We ran DFT (r2SCAN) on the (11-20) surface of Mg3Pd in P63/mmc (9.2 Å film) and found that its WF is 3.87 eV. When the Sn_{In} defect (site 1 of 2) in a sheet of In2Te3 (1-in-14 replacement) is calculated with TASK, the WF is 4.97 eV. When the (110) surface plane of monoclinic Ba3Pd2Ge4 in C2/m (11.9 Å thick film) is calculated with HSE12s, the WF is 3.08 eV. We ran r²SCAN+SOC on the (001) surface plane of tetragonal AgAl8 in I4/mmm (8.0 Å thick film) and found that its WF is 4.47 eV. When the (101) surface of MnGe2 in I4/mcm (13.2 Å film) is calculated with hybrid DFT (HSE06), the WF is 4.31 eV. When the (100) surface of Zr5MnSb2 in I4/mcm (11.0 Å film) is calculated with DFT (PBEsol), the WF is 4.03 eV. When a thin (110)-oriented layer of ScRu2Bi (around 9 angstroms thick, outermost ruthenium swapped out for iron) is calculated with DFT (PBEsol), the WF is 3.63 eV. We ran DFT (PBEsol) on the (110) surface plane of cubic AuZnGe in F-43m (8.6 Å thick film) and found that its WF is 4.62 eV. When a thin (110)-oriented layer of Pd5Sn (t_film ≈ 9 Å, surface ∥ parent {111}_cubic, outermost Pd → Ni) is calculated with HSEsol (remark: doubtful), the WF is 4.41 eV. We ran DFT (LDA) on a thin (10-10)-oriented layer of Ti6Bi2P (approximately 12 Å thick, indexed in the ordered unit cell, with Sc on the outermost Ti sites) (remark: doubtful) and found that its WF is 3.36 eV. We ran hybrid DFT (HSE06) on the (100) surface plane of orthorhombic Nb2Pd in Fmmm (5.4 Å thick film) and found that its WF is 3.81 eV. We ran DFT (PBEsol) on the (100) surface plane of tetragonal ScRu2P2 in I4/mmm (7.9 Å thick film) and found that its WF is 4.56 eV. We ran hybrid DFT (HSE06) on the (001) surface plane of monoclinic La8Al2Ge in C2/m (13.4 Å thick film) and found that its WF is 2.71 eV. When the (100) surface of La5GaSe4 in I4/m (9.6 Å film) is calculated with DFT (PBEsol), the WF is 2.68 eV. When the (100) surface plane of tetragonal ScHfCu in P4/nmm (6.3 Å thick film) is calculated with WC, the WF is 2.87 eV. When the (100) surface plane of tetragonal Pd7CuP2 in I4/mmm (7.8 Å thick film) is calculated with r²SCAN+SOC, the WF is 4.67 eV. We ran optB88-vdW on the (100) surface of Y2PdGe2 in P4/mbm (10.1 Å film) and found that its WF is 3.46 eV. When the (100) surface of Hf2TaSi2 in P4/mbm (16.9 Å film) is calculated with DFT (LDA), the WF is 4.21 eV. When the (100) surface plane of tetragonal Zr2Sn in I4/mmm (9.3 Å thick film) is calculated with DFT (r2SCAN), the WF is 3.84 eV. We ran HSE12 on the (101) surface plane of tetragonal Sc5Pd4Au in P4/mmm (12.8 Å thick film) and found that its WF is 3.57 eV. When the (010) surface plane of orthorhombic MgHf3Pt2 in Pmc2_1 (8.0 Å thick film) is calculated with DFT (r2SCAN) (remark: doubtful), the WF is 3.68 eV. We ran hybrid DFT (HSE06) on the (100) surface plane of orthorhombic PtAl3 in Pnma (13.7 Å thick film) and found that its WF is 4.26 eV. We ran DFT (r2SCAN) on the (100) surface plane of monoclinic CuNiO2 in C2/m (12.1 Å thick film) (remark: doubtful) and found that its WF is 4.57 eV. When the (11-20) surface plane of Y2C electride (10.7 Å thick film) is calculated with r²SCAN+SOC, the WF is 2.76 eV. In the lab, Y2C (R-3m) shows a work function of 2.9 eV (polycrystal, photoelectron spectroscopy).